Benchmark for SmBCO (Ba2SmCu3O7)

Volume. Experiment gives 13.57 Å³/atom (diffraction). Calculations give 13.44 Å³/atom with r2SCAN, 13.07 Å³/atom with PBEsol, 13.97 Å³/atom with MACE-MPA-0 (machine-learned potential) and 13.91 Å³/atom with PET-OMat-S (machine-learned potential).